DFT results

With DFT-PBE, we obtain for LiAlPI (P63mc) (remark: doubtful: it includes the strain energy of another functional's geometry) an E_f of -0.2 eV/atom.

Calculations on B1 In1 N2 (P3m1) with HSE06@PBE yield a calculated band gap E_g of 1.9 eV.

Calculations on a freestanding sheet of Br1 P1 Zn2 (parallel bilayer, Br-on-Zn stacking) with DFT-HSE06 (remark: doubtful) yield an E_vac − E_CBM of 3.6 eV.

Calculations on a freestanding sheet of In1 S1 (bilayer, one layer rotated by 180°, S at the hollow site) with DFT-r2SCAN yield an ionisation energy of 6.3 eV.

Calculations on BaFCl (P4/nmm) with PBE+SOC yield a hole effective mass (harmonic mean over directions) of 1.536 m_e.

Calculations on Cr1 N2 Ti1 (P4/nmm) (superlattice with 2/2 periodicity) with DFT-PBEsol (remark: not the ground state) yield a net magnetization of 0.6 μB/atom.

Calculations on a sheet of MoTe2 with rev-vdW-DF2 yield an E_vac − E_CBM of 4.0 eV.

With LDA (VWN), we obtain for a sheet of GaTe (two layers, turned 180°, Te over Te) a calculated band gap E_g of 1.1 eV.

With HSEsol, we obtain for a freestanding sheet of ordered In0.5Ga0.5Se (bilayer, one layer rotated by 180°, Se at the hollow site) (remark: doubtful) an E_vac − E_CBM of 4.5 eV.

With SevenNet-l3i5 (machine-learned potential), we obtain for ordered TaWGe0.5Si3.5 (Imm2) (superlattice with 1/1 periodicity) an E_f of -0.3 eV/atom.

Calculations on ordered Ga0.5Al0.5As0.5P0.5 (Pm) (superlattice with 3/3 periodicity) with DFT-PBE yield a hole effective mass (harmonic mean over directions) of 0.264 m_e.

With PBE+D3(BJ), we obtain for a freestanding sheet of Ga1 S1 (bilayer, 0° twist, S atop S) a calculated band gap E_g of 2.2 eV.

Calculations on ordered Al0.5Ga0.5P0.5As0.25Sb0.25 (C2) (superlattice with 1/1 periodicity) with GFN1-xTB (tight binding) yield a VRH shear modulus G of 30.66 GPa, a Young's modulus (Voigt–Reuss–Hill average) of 79.90 GPa, a largest normal-mode wavenumber at the simulation cell's Brillouin-zone center of 399.4 cm⁻¹, a polycrystalline Poisson's ratio ν (Hill average) of 0.303, an empirically predicted hardness H_V of 4.630 GPa and an isotropic aggregate V_P of 5.168 km s⁻¹.

With DFT-PBEsol, we obtain for La1 O3 Y1 (P3m1) (superlattice with 1/1 periodicity) an average volume per atom of 15 Å³ per atom.

With DFT (LDA), we obtain for a sheet of PtSSe (remark: doubtful) an ionisation energy of 6.5 eV.

With DFT-PBEsol, we obtain for ordered SrZr0.5Ti0.5O3 (P4/mmm) (superlattice with 1/1 periodicity) a theoretical density of 5.245 g cm⁻³, an average nearest-neighbor distance of 2.131 Å, an a of 4.031 Å, a c of 7.994 Å, an average nearest-neighbor distance around Ti (CN = 6) of 1.979 Å and an average nearest-neighbor distance around Zr (CN = 6) of 2.041 Å.

With DFT-PBEsol, we obtain for La2Br3Cl3 (P-6) (1 + 1 superlattice) an average volume per atom of 28 Å³ per atom.

With LAK, we obtain for CsSnBrI2 perovskite (P4/mmm) a hole effective mass (harmonic mean over directions) of 0.035 m_e.

With DFT-PBE, we obtain for CoIr (P-6m2) (3 + 3 superlattice) a density of states N(E) averaged over approximately E_F ± 0.4 eV of 1.114 states/eV per atom, a spin polarisation of the electronic states near the Fermi level of -12.33 % and a maximum site-projected spin moment of 1.767 μ_B.

With DFT-PBE, we obtain for a freestanding sheet of In1 S1 Sc1 Te2 (remark: doubtful) an ionisation energy of 4.9 eV.

With PBE+D3(BJ), we obtain for a freestanding sheet of S1 Se1 Zr1 an E_vac − E_CBM of 5.2 eV.

Calculations on AgGaTe2 (P3m1) with DFT (LDA) yield a calculated band gap E_g of 0.0 eV. As measured, AgGaTe2 (chalcopyrite, I-42d) has a band gap of 1.32 eV (direct).

Calculations on Li2 Nb1 O7 Sr1 Ta1 (I4mm) (superlattice with 1/1 periodicity) with MACE-MPA-0+D3(BJ) (machine-learned potential) yield an average volume per atom of 12 Å³ per atom.

Calculations on Co1 Ni1 Pd2 Si4 (P4mm) (superlattice with 1/1 periodicity) with DFT-PBEsol yield a density of states N(E) averaged over approximately E_F ± 0.4 eV of 0.305 states/eV per atom.

With MACE-MPA-0 (machine-learned potential), we obtain for Co2 Mg2 N1 (P4/mmm) (remark: not the ground state) a bulk modulus B of 108 GPa.

Calculations on ordered Sn0.25Si0.25Ge0.5 (P3m1) with DFT-PBEsol yield an average volume per atom of 25 Å³ per atom.

With DFT-PBEsol, we obtain for Cd2MgZnAs2I2 (Pm) (1 + 1 superlattice) an average volume per atom of 31 Å³ per atom.

Calculations on ordered Sc0.5Al0.5N (I41/amd) with DFT-PBEsol yield a theoretical density of 4.191 g cm⁻³, an average nearest-neighbor distance of 2.037 Å, an a of 4.355 Å, a c of 8.352 Å and an average nearest-neighbor distance around Al (CN = 6) of 2.116 Å.

With PBE+D3(BJ), we obtain for Ta2W2Se7S (Pm) (2 + 2 superlattice) an E_f of -0.7 eV/atom.

Calculations on M'-YTaO4 (P2/c) with SCAN yield a calculated band gap E_g of 4.5 eV. Experimentally, YTaO4 (P2/c) has an optical gap of 5.1 eV (at an unstated temperature, from absorption and luminescence, on a powder).

Calculations on Hf1 N2 Sc1 (P4/mmm) (superlattice with 3/3 periodicity) with DFT-PBE yield a Debye characteristic temperature from elastic data of 631.8 K.

With DFT-PBEsol, we obtain for 2H delafossite AgCoO2 an a of 2.841 Å, a c of 12.26 Å, a theoretical density of 7.705 g cm⁻³, an average nearest-neighbor distance of 1.950 Å and an average nearest-neighbor distance around Co (CN = 6) of 1.894 Å.